Computed values

DFT-PBEsol predicts that M'-LuTaO4 [P2/c] has an atomic volume of 11.8 A^3/atom. When it is measured, the volume is 11.92 Å³/atom (diffraction). MACE-MPA-0+D3(BJ) (machine-learned potential) predicts that CdSe [P4/nmm] has a G_VRH of 9.76 GPa, a Hill Young's modulus EH of 24.95 GPa, an elastic tensor component C11 of 48.01 GPa, an elastic tensor component C12 of 37.24 GPa, an elastic tensor component C13 of 15.82 GPa and an elastic tensor component C33 of 11.19 GPa. As measured, CdSe (P63mc) has a shear modulus of 15.3 GPa and a Young's modulus of 50 GPa. DFT-PBE gives Al substituting for Ge (site 3 of 3) in Ge3Si5 [Cm] (8.33% Al) an a of 13.08 Å, a length of lattice vector b of 3.952 Å, a c-axis lattice parameter of 6.828 Å, a mean distance between the dopant and its 4 nearest neighbours of 2.457 Å and a lattice volume change on a per-atom basis of 0.340 %. DFT-PBE predicts that a (11-20)-oriented GeSi5 surface [P3m1] (3.9 Å film, hydrogen-capped) has an E_surf with the bulk solid and H2 molecules as reference states of 0.149 J m⁻². DFT-PBE predicts that YAlSc2In2N6 [C2] has an electron effective mass m* of 0.50 m_e. PBEsol+D3 gives a sheet of HgSbSeS2 a computed band-gap energy of 1.03 eV. DFT-PBE gives selenium-site bismuth in CdHgSeTe [R3m] (1 in 7) an a of 4.563 Å, a c-axis lattice parameter of 22.48 Å, a mean distance between the dopant and its 4 nearest neighbours of 2.863 Å and a lattice volume change on a per-atom basis of 1.598 %. HSEsol gives a neutral Al vacancy (site 2 of 2) in Ga3Al2N5 [R3m] (40-atom cell) (remark: doubtful) a computed max. energy gap near EF of 1.245 eV. In the lab, Al0.4Ga0.6N (alloy, wurtzite, P63mc) shows a band gap of 4.22 eV (film, 295 K, optical transmission).